Within DFT (PBE), VTiHfN3 [P3m1] (remark: doubtful) is found to have an electronic density of states near the Fermi level (within about 0.2 eV) of 0.514 states/eV per atom. ZrAl2BaO6 [R32] was studied in DFT (PBEsol), where its hole conductivity effective mass (directional harmonic mean) equals 1.028 m_0. Cr [Im-3m] was studied in DFT (PBE), where its V/N equals 11.4 Å³/atom. When it is measured, the volume is 11.99 Å³/atom (diffraction). Within PET-OMat-S (machine-learned potential), In3GaAl2N6 [P3m1] (+1.2% biaxial strain in the (11-20) plane) is found to have an E_strain of 3.494 meV per atom and an average in-plane stress (tensile positive) of 3.457 GPa.